| compound | space group | case | functional | result | experiment |
|---|---|---|---|---|---|
| ordered Cs0.5Rb0.5HCl2(100) | No. 97 | 10.7-Å-thick slab | DFT (r2SCAN) | calculated smallest direct gap 6.030 eV | - |
| BaPdO3(100) | No. 12 | 9.7-Å-thick slab | HISS | calculated smallest direct gap 4.413 eV | - |
| ordered Mg0.4Cd0.6Te(100) | No. 44 | 9.2-Å-thick slab | HISS | calculated smallest direct gap 2.975 eV | Mg0.4Cd0.6Te (alloy, F-43m): band gap 2.35 eV (film, 5 K) |
| Zn2In2O5 | R3m | (11-20) surface, 5.2 Å film | HSEsol+SOC | calculated smallest direct gap 2.236 eV | - |
| Rb2Te5 | No. 12 | - | hybrid DFT (HSE06) | calculated smallest direct gap 1.336 eV | - |
| Na3Sr2CaSb2Bi | Amm2 | - | hybrid DFT (HSE06) | calculated smallest direct gap 1.295 eV; hole mass (harmonic mean over directions) 0.291 m_e | - |
| ordered In0.5Ga0.5Se | No. 156 | 2D slab, 3L | HSE06@PBE | calculated smallest direct gap 1.565 eV | - |
| CaHfV2O8(100) | No. 119 | 7.0-Å-thick slab | hybrid DFT (HSE06) | calculated smallest direct gap 4.515 eV | - |